A thin film exposing the (001) face of SrS (thickness ≈ 12 Å) was studied in GGA-PBE, where its lattice constant a equals 4.285 Å, its mean distance to the nearest neighbour equals 2.987 Å and its height between the outermost atoms equals 9.082 Å.
A neutral Va_P center (site 1 of 5) in Ga2Al3P5 (Cm) (30 atoms per supercell) was studied in GGA-PBEsol (remark: doubtful), where its net spin moment of the cell equals 0.333 μB and its largest spin moment on one atom equals 0.028 μB.
Within SevenNet-0 (machine-learned potential), the ScZnInO4 (11-20) surface (R3m) (slab thickness = 6.8 Å) is found to have a surface energy of 0.95 J/m2.
WGeSi (Amm2) was studied in GGA-PBEsol, where its density of states within about 0.4 eV of the Fermi level equals 0.204 states/eV per atom.
Experimentally, the (110) surface of ZnTe (F-43m) has an ionisation energy of 5.76 eV ((110) face). the ZnTe (110) surface (slab thickness = 4.3 Å) was studied in GGA-PBE, where its ionization energy equals 5.30 eV.
Within GGA-PBE, the (100) surface of TaWO4 (Cmmm) (14.0 Å film) is found to have a work function of 4.42 eV.
Experimentally, CuBr (F-43m) has a volume of 23.09 Å³/atom (diffraction). Within GGA-PBEsol, zinc-blende CuBr is found to have a volume of 21.8 Å³/atom.
Y2HfZrO7 (Imma) was studied in GGA-PBE, where its calculated band gap equals 3.06 eV.